With PET-OMat-S (machine-learned potential), we obtain for V4ZrN5 (R-3m) an arithmetic mean of the Voigt and Reuss shear moduli of 115.4 GPa, a Hill Young's modulus EH of 302.4 GPa, a C11 of 384.0 GPa, a C12 of 172.1 GPa, a C13 of 226.4 GPa and a C33 of 388.0 GPa.

Calculations on Sn2STe (R-3m) with PET-OMAD-S (machine-learned potential) yield an arithmetic mean of the Voigt and Reuss shear moduli of 24.28 GPa, a Hill Young's modulus EH of 63.01 GPa, a C11 of 81.84 GPa, a C12 of 28.99 GPa, a C13 of 43.74 GPa and a C33 of 70.31 GPa.

With PET-OMAD-S (machine-learned potential), we obtain for MgSnN2 (P3m1) an arithmetic mean of the Voigt and Reuss shear moduli of 59.60 GPa, a Hill Young's modulus EH of 153.7 GPa, a C11 of 221.5 GPa, a C12 of 96.21 GPa, a C13 of 65.22 GPa and a C33 of 203.7 GPa.

Calculations on Rh with GFN1-xTB (tight binding) yield an arithmetic mean of the Voigt and Reuss shear moduli of 83.96 GPa, a Hill Young's modulus EH of 219.9 GPa, a C11 of 296.6 GPa, a C12 of 140.0 GPa, a C44 of 87.93 GPa and a νH of 0.309. As measured, Rh (Fm-3m) has a shear modulus of 149 GPa, a Young's modulus of 379 GPa (fcc, 293 K), a C11 of 413 GPa (single crystal), a C12 of 194 GPa (single crystal), a C44 of 184 GPa (fcc, 300 K) and a Poisson's ratio of 0.27.

With r2SCAN, we obtain for InSb an arithmetic mean of the Voigt and Reuss shear moduli of 22.15 GPa, a Hill Young's modulus EH of 56.67 GPa, a C11 of 62.71 GPa, a C12 of 32.82 GPa, a C44 of 28.84 GPa and a νH of 0.279. Experiment gives InSb (F-43m) a shear modulus of 24.2 GPa (zincblende, isotropic polycrystal average), a Young's modulus of 61.9 GPa (zincblende, isotropic polycrystal average), a C11 of 67.2 GPa (zincblende, 298 K), a C12 of 36.7 GPa (zincblende, 298 K), a C44 of 30.2 GPa (cubic ZnS structure) and a Poisson's ratio of 0.298 (isotropic average of measured elastic constants).

Calculations on MoSeTe (P-6m2) with SevenNet-0+D3(BJ) (machine-learned potential) yield an arithmetic mean of the Voigt and Reuss shear moduli of 17.97 GPa, a Hill Young's modulus EH of 49.21 GPa, a C11 of 129.5 GPa, a C12 of 77.85 GPa, a C13 of 28.69 GPa and a C33 of 76.29 GPa.

With PET-OMAD-S (machine-learned potential), we obtain for Sc3Al2N5 (C2/m) an arithmetic mean of the Voigt and Reuss shear moduli of 156.9 GPa, a Hill Young's modulus EH of 378.1 GPa, a νH of 0.204, a polycrystalline longitudinal elastic wave velocity vl of 9.953 km/s, a transverse sound velocity vt of the polycrystalline aggregate of 6.066 km/s and a ΘD (elastic) of 923.5 K.

Calculations on Cs2AgYBr6 (P4/mmm) with PET-OMat-S (machine-learned potential) yield an arithmetic mean of the Voigt and Reuss shear moduli of 6.32 GPa, a Hill Young's modulus EH of 16.43 GPa, a C11 of 44.41 GPa, a C12 of 10.71 GPa, a C13 of 6.57 GPa and a C33 of 12.12 GPa.

Calculations on pyrochlore Sb2Mn2O7 with PBEsol (remark: not the ground state) yield an arithmetic mean of the Voigt and Reuss shear moduli of 87.16 GPa, a Hill Young's modulus EH of 227.4 GPa, a C11 of 313.2 GPa, a C12 of 134.0 GPa, a C44 of 85.58 GPa and a maximum local spin moment of 2.358 μ_B.

Calculations on NaCuO (P4/mmm) with PBEsol yield an arithmetic mean of the Voigt and Reuss shear moduli of 37.60 GPa, a Hill Young's modulus EH of 94.65 GPa, a maximum zone-centre phonon frequency ω_max of the modelled cell of 776.5 cm-1, a νH of 0.259, a polycrystalline longitudinal elastic wave velocity vl of 5.340 km/s and a transverse sound velocity vt of the polycrystalline aggregate of 3.047 km/s.

Calculations on TiTaCN (P4/mmm) with PET-MAD-S 1.6 (machine-learned potential) yield an arithmetic mean of the Voigt and Reuss shear moduli of 172.0 GPa, a Hill Young's modulus EH of 423.3 GPa, a C11 of 464.0 GPa, a C12 of 205.7 GPa, a C13 of 101.9 GPa and a C33 of 610.3 GPa.

Calculations on PdAu4Cu3Sn4 (C2/m) with PET-OMAD-S (machine-learned potential) yield an arithmetic mean of the Voigt and Reuss shear moduli of 27.28 GPa, a Hill Young's modulus EH of 75.48 GPa, a νH of 0.383, a polycrystalline longitudinal elastic wave velocity vl of 3.456 km/s, a transverse sound velocity vt of the polycrystalline aggregate of 1.503 km/s and a ΘD (elastic) of 193.3 K.